Simulation summary

Crystal  Space group  Case  Functional  Atomic volume [Å^3/atom]  observed
rhombohedral Bi2CdSe4  R-3m, no. 166  -  r²SCAN+rVV10  27  -
orthorhombic FeInHf2O6  Pca2_1, no. 29  -  r²SCAN+U  14  -
tetragonal SnGe2Si  P-4m2, no. 115  -  r2SCAN  25  -
Ti2S3  P21/m  -  r²SCAN+rVV10  18  -
monoclinic Bi2CuInO6  C2/m, no. 12  -  r²SCAN+rVV10  14  -
orthorhombic LaGa3O6  Pbcn, no. 60  -  r2SCAN  12  -
triclinic Ga2B  P-1, no. 2  -  r2SCAN  16  -
triclinic SrNbVO6  P-1, no. 2  -  r2SCAN  14  -
monoclinic ZrW2O7  P2_1/c, no. 14  -  r²SCAN+rVV10  12  -
InSiPS2  C2221  -  r²SCAN+rVV10  23  -
trigonal NiGe3  P-3m1, no. 164  -  r2SCAN  18  -
monoclinic Ti2VO5  Cc, no. 9  -  r²SCAN+U  11  -
orthorhombic phosphorus(V) oxide  C222_1, no. 20  -  r2SCAN  14  P2O5 (Pnma): volume 11.69 Å³/atom (diffraction)
orthorhombic Ti4RuGe  Cmmm, no. 65  -  r2SCAN  16  -
orthorhombic CoPtGa2O6  Ibca, no. 73  -  r²SCAN+U  10  -
monoclinic MgSbTe3  C2/m, no. 12  spin-unpolarized  r²SCAN+rVV10  30  -
monoclinic Cu7O6  P2/m, no. 10  -  r2SCAN  11  -
monoclinic Ga2SiS5  P2_1/c, no. 14  -  r²SCAN+rVV10  22  -
AgCrF7  C2/m  -  r²SCAN+U+rVV10  15  -
hexagonal Cu6Sn  P6_3/m, no. 176  -  r2SCAN  13  -
rhombohedral TiW2Mn2  R-3m, no. 166  -  r2SCAN  15  -
tetragonal Ba2Sm2Fe4O11  P4/mmm, no. 123  -  r2SCAN  13  Ba2Sm2Fe4O11 (Pmna): volume 12.64 Å³/atom (diffraction)
monoclinic WMoN4  P2_1, no. 4  -  r2SCAN  9  -
orthorhombic TaCoSi2  Pnnm, no. 58  -  r2SCAN  13  -